crystal  symmetry  case  theory  remark  calculated energy gap [eV]  observed
LiCdBO₃  P1̄, triclinic  (110) facet, 4.4 Å film  DFT-HSE06  -  4.06  -
B-Ta2O5  C2/c  -  r2SCAN-L  -  3.34  Ta2O5 (phase not stated): band gap 4.2 eV (300 K)
Sb2OS2  Cmc21  -  DFT-r2SCAN  -  0.68  -
Heusler TiPd2Al  Fm-3m  (110) surface, 6.6 Å film  DFT-HSE06  -  0.00  -
TiNiAg  I4mm, tetragonal  (110) facet, 11.2 Å film  DFT-HSE06  -  0.00  -
ordered In₀.₂₅Al₀.₇₅P  Pmm2, orthorhombic  -  DFT-HSE06  -  2.22  -
ordered Pb₂CdTe₀.₅Se₂.₅  C2, monoclinic  -  DFT-HSE06  -  0.72  -
Sc3Pt2Al  Immm  (100) surface, 5.3 Å film  HISS+SOC  -  0.00  -
Nb4CrSi3  I4/mcm  -  DFT-r2SCAN  -  0.00  -
CaBi₂F₈  -  thin (100)-oriented layer, about 8 Å thick (on the ordered crystal's own axes), with H for the outermost F  HISS  -  4.35  -
TaCu2  P6/mmm  (11-20) surface, 6.3 Å film  rev-vdW-DF2  -  0.00  -
Ag₂ClF₂  Fddd, orthorhombic  (001) facet, 7.1 Å film  MS-PBEl  -  0.00  -
matlockite-type BaFI  P4/nmm  (100) surface, 9.2 Å film  HSE06@PBE  -  4.58  -
ordered Hg₀.₇₅Zn₀.₂₅Te  R3m, rhombohedral  (112̄0) facet, 11.3 Å film  DFT-HSE06  -  1.27  -
Ac₂SeTeH₂  P3̄m1, trigonal  -  DFT-r2SCAN  -  2.61  -
In₃AsS₃  Cm, monoclinic  -  HSE03  -  0.98  -
CaZnO2  Pnma  -  DFT-HSE06  -  3.69  -
rock-salt LiI  -  (110) facet, 4.2 Å film  evGW0@r2SCAN  doubtful  7.19  bulk LiI (NaCl structure, Fm-3m): band gap 6.1 eV
In5N3As2  R-3m  -  DFT-r2SCAN  -  0.00  -
ordered CrGaSe₂.₅S₀.₅  Cm, monoclinic  -  optB88-vdW  -  0.57  -
Ir₃Cu₂  R3̄m, rhombohedral  (101̄1) facet, 9.2 Å film  optB88-vdW  -  0.00  -
PtSbTe  P213  (001) surface, 13.1 Å film  DFT-PBEsol  -  0.00  -
SrLaAgIn  -  thin (110)-oriented layer, about 8 Å thick, with Ga for the outermost In  DFT-r2SCAN  -  0.00  -
BiTe₂Br₄  P1̄, triclinic  -  SCAN+rVV10  -  1.19  -
gamma′-GaSe  -  freestanding sheet, 2 layers  HSE12s  -  2.41  GaSe (monolayer, P-6m2): band gap 3.5 eV (monolayer, film, scanning tunnelling spectroscopy)
Ru₂SnPb₃  Fmm2, orthorhombic  -  DFT-PBEsol  -  0.00  -
ScAgGe  P-62m  (10-10) surface, 19.7 Å film  DFT-PBEsol  -  0.00  -
ordered Cd₁.₅Hg₀.₅GeTe₄  C2, monoclinic  -  LC-ωPBE  -  6.08  -
Sr₂AuSb  Fm3̄m, cubic  (110) facet, 11.0 Å film  HISS+SOC  -  0.71  -
L12 PtNi3  Pm-3m  (111) surface, 6.2 Å film  DFT-PBEsol  -  0.00  -
YScTa2Ir4Sb3P  Pm  -  HSE03  -  1.25  -
Rb₂CaSn₂Se₄  C2/m, monoclinic  (010) facet, 8.3 Å film  DFT-HSE06  -  1.76  -